DFT results

| compound | space group | case | experimental value | method | remark | result |
|---|---|---|---|---|---|---|
| InGa2AlO6 | R-3 | (11-20) surface, 5.2 Å film | - | HSE06 hybrid DFT | - | surface energy per unit area 1.16 J m⁻² |
| Sc5Al3N8 | P-4 | C substituting for N (next to 2 Al and 2 Sc), 1 in 16 | - | DFT (PBEsol) | - | net spin magnetic moment per cell 1 Bohr magnetons; maximum site-projected spin moment 0.472 Bohr magnetons |
| M-yttrium orthotantalate | #15 | - | band gap = 5.0 eV (transmittance) | DFT-LDA | - | calculated bandgap energy 4.03 eV |
| Rb2Au2SeTe | Amm2 | - | - | r2SCAN meta-GGA | - | CBM effective mass 0.50 m0 |
| ordered Hg0.6Zn0.4Te | #5 | - | - | r2SCAN+D3(BJ) | - | volume per atom 31.9 Å3/atom |
| (110) La4CSe3 surface | #13 | 10.7 Å thick film | - | r2SCAN meta-GGA | - | work function φ 2.34 eV |
| intermetallic CaMg6La | #187 | - | - | r2SCAN+SOC | - | electronic density of states near the Fermi level (within about 0.4 eV) 0.698 states/eV per atom |
| MgLi2SiSe4 | #121 | - | - | RS-DDH | - | calculated bandgap energy 3.72 eV |
| CoI3 | R-3 | - | - | evGW0@r2SCAN | - | calculated Eg (direct) 2.213 eV |
| ordered Ba2.5Sr0.5Mg2 | #123 | tin-on-magnesium substitution (site 1 of 2), 1/16 substitution | - | r2SCAN meta-GGA | doubtful | ΔE_sub -1.44 eV |
| LaMn2GeSi | #107 | - | - | r2SCAN meta-GGA | doubtful | arithmetic mean of the Voigt and Reuss shear moduli 60.41 GPa; Young's modulus (Voigt–Reuss–Hill average) 140.8 GPa; elastic tensor component C11 153.5 GPa; elastic tensor component C12 38.57 GPa; elastic tensor component C13 40.28 GPa; elastic tensor component C33 98.12 GPa |
| barium copper silicide (Ba3Cu2Si4) | #12 | - | - | PET-OMat-S (machine-learned potential) | - | min. optical phonon freq. at Γ (imag. as negative) 65.24 cm⁻¹ |
| GeSi4O10 | F222 | neutral O vacancy (site 2 of 3), 30-atom cell, from the pure elements | - | DFT (PBEsol) | doubtful: two programs disagree under PBEsol | formation energy 5.53 eV |
| intermetallic ScPtZn | #63 | neutral zinc self-interstitial, 36-site supercell | - | r2SCAN meta-GGA | - | electronic density of states near the Fermi level (within about 0.4 eV) 0.432 states/eV per atom |
| rock-salt TiC | Fm-3m | - | - | HSE06 hybrid DFT | - | electronic density of states near the Fermi level (within about 0.4 eV) 0.099 states/eV per atom |
| iron silicide (Fe6Si) | #166 | chromium-on-iron substitution (next to 8 Fe), 1/24 substitution | - | r2SCAN+rVV10 | doubtful | electronic density of states near the Fermi level (within about 0.4 eV) 0.627 states/eV per atom; spin polarisation in the vicinity of the Fermi level -34.96 %; net spin magnetic moment per cell 53.64 Bohr magnetons; maximum site-projected spin moment 2.710 Bohr magnetons |
| MgZn7O8 | R3m | Sn substituting for Zn (site 4 of 7), 1 in 21 | - | HSE06 hybrid DFT | doubtful: it includes the strain energy of another functional's geometry | ΔE_sub 2.10 eV |
| Ag6Mo2O7F3Cl | P3m1 | H substituting for O (site 2 of 3), 1 in 14 | - | DD-r2SCANH | - | calculated gap between the highest occupied and lowest unoccupied levels 3.018 eV; net spin magnetic moment per cell 1 Bohr magnetons; maximum site-projected spin moment 0.491 Bohr magnetons |
| Ag2ClBr | Fmm2 | (010) surface, 5.9 Å film | - | HSEsol | doubtful: it includes the strain energy of another functional's geometry | surface energy per unit area 0.14 J m⁻² |
| cadmium difluoride (CdF2) | #136 | (110) slab, 14.5 Å thick film | CdF2 (fluorite, Fm-3m): electron affinity = 4 eV (single crystal, photoemission yield) | r2SCAN+SOC | - | electron affinity (EA) 5.30 eV |
| red copper oxide (Cu2O) | #96 | - | Cu2O (cuprite, Pn-3m): band gap = 2.0 eV | HISS | - | calculated Eg (direct) 1.653 eV |
| (100) intermetallic SrMg4Ga2 surface | #65 | 11.3 Å thick film | - | HSE06 hybrid DFT | - | work function φ 3.72 eV |
| Mn3GeC | #166 | lead-on-germanium substitution, 1/7 substitution | - | DFT (PBEsol) | - | electronic density of states near the Fermi level (within about 0.4 eV) 0.766 states/eV per atom; spin polarisation in the vicinity of the Fermi level -27.59 %; net spin magnetic moment per cell 20.1 Bohr magnetons; maximum site-projected spin moment 0.947 Bohr magnetons |
| Co2AgCu2Al5 | Cm | - | - | DFT (PBEsol) | - | volume per atom 13.6 Å3/atom |